First-principles data

[DFT-PBEsol] trigonal BaFeSeO6 (#149): volume per atom = 13.3 Å³ per atom
[DFT-PBEsol] Sr4Te3 (R-3m), +2% uniaxial strain along [11-20]: volume per atom = 39.9 Å³ per atom
[MACE-MPA-0 (machine-learned potential)] tetragonal AgIn3As2S2 (#115), under 3 GPa pressure: frequency of the lowest Γ-point optical mode (negative values denote imaginary frequencies) = 38.85 cm⁻¹
[DFT-PBEsol] monoclinic K2RbSc3Te6 (#8) (remark: doubtful): orientationally averaged effective hole mass (harmonic average) = 0.304 mₑ
[DFT-PBEsol] monoclinic La4PdPtSi6 (#5): longitudinal sound speed in the polycrystalline material = 5.101 km s⁻¹, transverse sound velocity vt of the polycrystalline aggregate = 2.833 km s⁻¹, θD from the mean sound velocity = 339.8 K
[MACE-MPA-0+D3(BJ) (machine-learned potential)] CF5NS2 (P-1), at 4 GPa: volume per atom = 12.3 Å³ per atom; vs experimental value: CF5NS2 (P-1) at ambient pressure: volume 15.72 Å³/atom (diffraction)
[hybrid DFT (HSE06)] Cs2KPdCl5F (Cm): calculated band gap = 0.00 eV
[DFT-PBEsol] monoclinic V2Au (#12), -2.4% [001] uniaxial strain, lateral dimensions fixed: calculated band gap = 0.00 eV
[GW (G0W0 from HSE06)] Cd3Sn3Se5Te (P3m1): calculated smallest direct gap = 1.637 eV
[MS1] trigonal BaIrPdO6 (#149), ε_biax = -0.8% in the (0001) plane: volume per atom = 15.2 Å³ per atom
[DFT (r2SCAN)] RhAsS (Pca21): frequency of the lowest Γ-point optical mode (negative values denote imaginary frequencies) = 145.8 cm⁻¹, directionally averaged lattice thermal conductivity κL at 300 K = 28.37 W m⁻¹ K⁻¹, isotopically pure lattice thermal conductivity κ_pure at 300 K, averaged over x, y and z = 28.45 W m⁻¹ K⁻¹
[DFT (r2SCAN)] rhombohedral Al5P2As2Bi (#160), ε_biax = -0.5% in the (0001) plane: lattice strain perpendicular to the (0001) planes = 0.253 %
[DFT-PBEsol] tetragonal NaAgC2 (#123): volume per atom = 18.2 Å³ per atom
[HSE06+D3(BJ)] monoclinic In3GaSe2S2 (#8), under 3 GPa pressure: calculated smallest direct gap = 1.703 eV
[DFT-PBEsol] rhombohedral LaLiSTe (#166), ε_biax = +1.5% in the (10-10) plane: elastic strain energy = 2.435 meV atom⁻¹, mean biaxial stress (tension positive) = 0.959 GPa
[DFT (LDA)] B2 PdCu (#221): volume per atom = 12.6 Å³ per atom; vs experimental value: volume 13.34 Å³/atom (diffraction)
[DFT (r2SCAN)] monoclinic PbGe9 (#8): ΔHf = 0.07 eV/atom
[hybrid DFT (HSE06)] monoclinic CdAlGaSe2Te2 (#5): calculated band gap = 2.31 eV
[DFT-PBEsol] KNaBa2Br6 (R3): bulk modulus = 15 GPa
[DFT (r2SCAN)] rhombohedral Nb3Mo3CuAl (#146) (remark: doubtful): electrical resistivity at 300 K = 177.6 micro-ohm cm
[rVV10] NaBO2 (C2/c) (remark: without LO-TO splitting): maximum zone-center phonon frequency (no LO-TO splitting) = 1195 cm⁻¹
[DFT (r2SCAN)] TaNbCo3Cu (R3m): mean density of states in a window of roughly ±0.2 eV centred on EF = 1.059 states/eV per atom
[DFT (LDA)] CdIn4As4S (R3m) (remark: doubtful: it includes the strain energy of another functional's geometry): ΔHf = -0.27 eV/atom
[hybrid DFT (HSE06)] orthorhombic TiVB4 (#71): mean density of states in a window of roughly ±0.2 eV centred on EF = 0.234 states/eV per atom